When β-MnO2 (space group P42/mnm) is calculated with PBE (remark: not the ground state), the mass density is 5.049 g/cm3, the ⟨dNN⟩ is 1.892 Å, the lattice constant a is 4.455 Å, the lattice parameter c is 2.882 Å and the mean bond length between the Mn site and its 6 nearest neighbours is 1.903 Å. As measured, it has a density of 5.03 g/cm³ (pyrolusite, 298 K) and a = 4.388, c = 2.865 Å (pyrolusite, 298 K, X-ray diffraction). When TaW3N4 (space group Amm2) ((001) biaxial strain, ε = +2%) is calculated with PET-OMAD-S (machine-learned potential), the energy relative to the unstrained structure is 15.91 meV atom⁻¹ and the average in-plane normal stress (+ tensile, − compressive) is 12.54 GPa. When α-quartz SiO2 ((0001) biaxial strain, ε = -0.75%) is calculated with PBE+D4, the calculated minimum direct energy gap is 5.881 eV. In the lab, unstrained SiO2 (P42/mnm) shows an optical gap of 8.75 eV (single crystal, 290 K, optical absorption threshold). When HfGeZr2S8 (space group C222) is calculated with PBEsol, the mean atomic volume is 23.4 Å^3/atom. When RePt9 (space group P-6m2) (6 GPa) is calculated with LDA, the volumetric change is -1.868 %. We ran r2SCAN on β-PtO2 (space group Pnnm) and found that its frequency of the lowest Γ-point optical mode (negative values denote imaginary frequencies) is 175.9 cm⁻¹. When ZrSn3S8 (space group C2/m) is calculated with MACE-MPA-0+D3(BJ) (machine-learned potential) (remark: without LO-TO splitting), the highest phonon wavenumber at q = 0 (without LO–TO splitting) is 340 cm⁻¹. When an ultrathin sheet of PbSnO2 (uniaxially strained in-plane by +0.5%, normal to a shortest lattice vector) is calculated with LDA, the hole conductivity effective mass (directional harmonic mean) is 4.326 m_0, the energy relative to the unstrained structure is 0.038 meV atom⁻¹ and the σ2D (uniaxial, tensile positive) is 0.063 N/m. When ordered In0.25Ga0.75Se0.75S0.25 (space group P3m1) is calculated with vdW-DF2, the E_f is -0.61 eV atom⁻¹. We ran LDA on AlH3 (space group R-3c) (uniaxial strain ε = -2% along [0001]) and found that its calculated minimum direct energy gap is 2.655 eV. In experiments on unstrained AlH3 (R-3c), the optical gap is 3.72 eV (powder, UV-vis diffuse reflectance absorption edge). When GeSi3O8 (space group C2/m) (+3% biaxial strain in the (100) plane) is calculated with PBE+D3(BJ), the hole conductivity effective mass (directional harmonic mean) is 1.392 m_0. We ran PBEsol on MnTiO3-I (at the lattice parameters of ZnTiO3) and found that its CBM effective mass is 1.77 m_0. We ran PBE on GeSi2N4 (space group I-42d) and found that its frequency of the lowest Γ-point optical mode (negative values denote imaginary frequencies) is 200.8 cm⁻¹, its ε∞ (isotropic average) is 5.082, its mean long-wavelength refractive index is 2.254 and its Δn (ne − no) is 0.000. We ran LDA on ordered AlSe0.5S0.5 (space group R3m) and found that its mean atomic volume is 22.4 Å^3/atom. When Ti4CN3 (space group C2/m) (uniaxial strain ε = -0.8% along [100]) is calculated with LAK, the N(E) within ~0.2 eV of EF is 0.352 states/eV per atom. When an ultrathin sheet of CrCl3 is calculated with LDA+U, the magnetization M is 0.00 μB/atom.